Calculated properties

Calculations on cubic boron monoarsenide (F-43m, No. 216) with GFN1-xTB (tight binding) yield a theoretical smallest direct gap of 3.500 eV. Measurements on BAs (F-43m) find a smallest direct gap of 4.12 eV (zinc blende, 300 K, spectroscopic ellipsometry).
Calculations on barium monoxide (P63mc, No. 186) with WC yield a theoretical smallest direct gap of 2.428 eV. In the lab, BaO (NaCl type, Fm-3m) shows a smallest direct gap of 3.98 eV (single crystal, 2 K, direct gap at X point).
Calculations on AuGaSe2 (P42/m, No. 84) ((110) biaxial strain, ε = -1%) with SCAN0 yield a theoretical smallest direct gap of 4.738 eV.
With RS-DDH, we obtain for CdIn2SnO6 (R3, No. 146) (+1.5% uniaxial deformation along [1-100]) a theoretical smallest direct gap of 3.052 eV.
Calculations on wurtzite magnesium selenide ((11-20) biaxial strain, ε = +2.4%) with DD-r²SCANH yield a theoretical smallest direct gap of 4.261 eV. In experiments on unstrained MgSe (zinc blende, F-43m), the band gap is 4.05 eV (300 K).
With GLLB-SC, we obtain for dreyerite (bismuth orthovanadate) (+1.6% uniaxial deformation along [100]) a theoretical smallest direct gap of 4.040 eV.
Calculations on BaSr3O4 (Pm-3m) (at 8 GPa) with MS-B86bl yield a theoretical smallest direct gap of 2.657 eV.
With GW (G₀W₀@PBEsol), we obtain for Ca4ZnSe5 (R-3m) a theoretical smallest direct gap of 3.005 eV.
With HSE06 hybrid DFT, we obtain for Tl3VSe4 (I-43m, No. 217) ((111) biaxial strain, ε = +4.5%) a theoretical smallest direct gap of 2.234 eV.
Calculations on Zn3In2O6 (R3m) (+3% biaxial strain in the (0001) plane, other dimensions held) with HSE06 hybrid DFT yield a theoretical smallest direct gap of 2.156 eV, an energy relative to the unstrained cell of 25.35 meV/atom and a mean in-plane stress, positive in tension of 9.832 GPa. In the lab, unstrained Zn3In2O6 (lamellar, wurtzite-type ZnO slabs interspersed with InO3 lamella, R-3m) shows a band gap of 2.6 eV.
With RS-DDH, we obtain for PbZnSSe (P63mc, No. 186) (at p = 1 GPa) a theoretical smallest direct gap of 2.101 eV.
With GW (G₀W₀@PBE), we obtain for ScZnAlO4 (Imma) a theoretical smallest direct gap of 5.266 eV.
Calculations on Si2Br (R-3m, No. 166) (constrained to the Si2Cl lattice) with r²SCAN+rVV10 yield a theoretical smallest direct gap of 1.807 eV.
Calculations on CdBiO2I (I4mm) with HSE06 hybrid DFT yield a theoretical smallest direct gap of 2.725 eV and a median energy of the optical transitions of 6.577 eV. In experiments on CdBiO2I (alloy, I4/mmm), the band gap is 2.52 eV (nanostructure, optical absorption edge).
With r2SCAN meta-GGA, we obtain for CdY2SiO6 (R-3) a theoretical smallest direct gap of 4.713 eV.
With GW (G₀W₀@r²SCAN), we obtain for AlB2N3 (P3m1, No. 156) ((11-20) plane strained biaxially by +2%, remaining dimensions unchanged) a theoretical smallest direct gap of 5.956 eV.